hexagonal close-packed lutetium / r2SCAN / lattice constant a: 3.475 Å / lattice constant c: 5.603 Å; vs observed: a = 3.503, c = 5.551 Å (α, hcp)
cubic CsSnCl3 (Pm-3m) / MS2 / lattice constant a: 5.601 Å; vs observed: a = 5.589 Å (powder XRD)
RbScSe2O6 (P63mc, #186) / r²SCAN0 / lattice constant a: 5.584 Å / lattice constant c: 12.278 Å; vs observed: a = 5.593, c = 12.233 Å (298 K, diffraction)
WB4 (P63/mmc) / MS2 / lattice constant a: 2.935 Å / lattice constant c: 10.960 Å
Lu5Sn3 (P63/mcm) / vdW-DF2 / lattice constant a: 8.928 Å / lattice constant c: 6.540 Å
Cu2Y (Imma, #74) / revTPSS / lattice constant a: 4.252 Å / lattice constant b: 6.752 Å / lattice constant c: 7.207 Å; vs observed: a = 4.308, b = 6.891, c = 7.303 Å (diffraction, on the paper's own axes)
orthorhombic germanium monosulfide (Pnma, #62) / vdW-DF3-opt2 / lattice constant a: 10.530 Å / lattice constant b: 3.678 Å / lattice constant c: 4.279 Å; vs observed: a = 10.47, b = 3.641, c = 4.297 Å (diffraction, on the paper's own axes)
W2BiEuO9 (Pnma, #62) / r2SCAN / lattice constant a: 32.428 Å / lattice constant b: 5.671 Å / lattice constant c: 3.987 Å; vs observed: a = 32.295, b = 5.652, c = 3.985 Å (293 K, diffraction, on the paper's own axes)